First-principles data

With DFT (LDA), we obtain for PbZrO3 (space group Amm2) a volume per atom of 14 Å³/atom. Experimentally, PbZrO3 (Amm2) has a volume of 14.36 Å³/atom (diffraction).
Calculations on Hg2ScKF8 (space group Cm, no. 8) with optB88-vdW yield a theoretical minimum direct band gap of 2.450 eV.
Calculations on MnP-type FeP (space group Pnma) with vdW-DF-C09 yield a magnetic moment of 0.0 μB/atom.
Calculations on HfZrO4 (space group R-3m) (at 6 GPa) with SCAN yield a volume per atom of 11 Å³/atom.
With DFT (LDA), we obtain for NiPdFe (space group Imm2, no. 44) (uniaxial strain ∥ [010]: -3%) a density of electronic states g(E) within roughly 0.2 eV on either side of the Fermi level of 0.733 states/eV per atom, a ⟨vF⟩ of 3.610 10⁵ m/s, a spin polarization around the Fermi energy of -56.11 % and a maximum site-projected spin moment of 2.834 Bohr magnetons.
With DFT-r2SCAN, we obtain for Cd3SSe2 (space group Cm) (-0.5% uniaxial strain along [001]) a theoretical bandgap energy of 1.2 eV.
With rSCAN, we obtain for Ni2GdB2C (space group I4/mmm, no. 139) a density of electronic states g(E) within roughly 0.2 eV on either side of the Fermi level of 0.415 states/eV per atom, a spin polarization around the Fermi energy of -0.05 % and a maximum site-projected spin moment of 6.780 Bohr magnetons.
Calculations on ZnHgS2 (space group R3m, no. 160) with PET-MAD-S 1.6+D3(BJ) (machine-learned potential) (remark: without LO-TO splitting) yield a highest Γ-point phonon frequency of 329 1/cm.
With MACE-MPA-0 (machine-learned potential), we obtain for PbMgCa2Ge2 (space group P-4m2, no. 115) a volume per atom of 28 Å³/atom.
With DFT-PBEsol, we obtain for Hf6TiC7 (space group R-3m) a density of electronic states g(E) within roughly 0.4 eV on either side of the Fermi level of 0.155 states/eV per atom.
With spline MEAM (force field), we obtain for body-centered cubic Mo (at p = 8 GPa) a volume per atom of 15 Å³/atom. In experiments on Mo (Im-3m) at ambient pressure, the volume is 15.59 Å³/atom (diffraction).
Calculations on WTiO5 (space group Pmn21, no. 31) with MACE-MPA-0 (machine-learned potential) yield a bulk modulus of 146 GPa.
Calculations on rock-salt ScS (-1% biaxial strain parallel to (001)) with WC yield a density of electronic states g(E) within roughly 0.2 eV on either side of the Fermi level of 0.495 states/eV per atom, a ⟨vF⟩ of 7.632 10⁵ m/s, an energy difference ΔE with respect to the unstrained lattice of 3.313 meV per atom and an average in-plane normal stress (+ tensile, − compressive) of -3.120 GPa.
Calculations on MoWO6 (space group C2/m, no. 12) with SCAN yield an E − E(Cmm2, form 1) of 63.64 meV per atom.
Calculations on NiPdPtFe (space group Pmmm, no. 47) with DFT-r2SCAN yield a magnetic moment of 1.2 μB/atom.
Calculations on DySm2Co2P2 (space group Pbcm) with DFT-PBE yield a volume per atom of 19 Å³/atom.
With DFT-PBEsol, we obtain for VHfN2 (space group P-6m2, no. 187) a ρ of 10.80 g cm⁻³, a mean NN distance of 2.122 Å, a cell length a of 2.935 Å, a c-axis length of 5.306 Å and a mean distance d_avg of the 6 nearest atoms from the V site of 2.090 Å.
Calculations on chalcopyrite AlAgSe2 (constrained to the AgGaSe2 lattice) with DFT-HSE06 yield a theoretical minimum direct band gap of 2.119 eV. In the lab, unstrained AlAgSe2 (I-42d) shows a band gap of 2.5 eV.
Calculations on MoVGe4 (space group P21/m, no. 11) (uniaxial strain ∥ [100]: -1%) with SevenNet-0 (machine-learned potential) yield a volume per atom of 16 Å³/atom.
With DFT-PBE, we obtain for Sn2Si3Ge5 (space group R3m, no. 160) (uniaxial strain ∥ [0001]: +1.5%) an energy difference ΔE with respect to the unstrained lattice of 2.081 meV per atom and an axial stress under uniaxial loading (tensile positive) of 1.703 GPa.
Calculations on a 2D sheet of SnGe3S2Se2 with DFT-PBEsol yield a heat of formation of -0.3 eV atom⁻¹.
With rSCAN, we obtain for thenardite (Na2SO4) (+1.5% biaxial strain parallel to (001)) an electron effective mass m* of 0.53 m_0.
With PBEsol0, we obtain for YGa4InN6 (space group P3m1, no. 156) (-1.5% biaxial strain parallel to (0001)) a theoretical bandgap energy of 2.5 eV.
With DFT-PBEsol, we obtain for Ag2AuIr (space group Pmm2, no. 25) (remark: doubtful) a ⟨vF⟩ of 4.170 10⁵ m/s.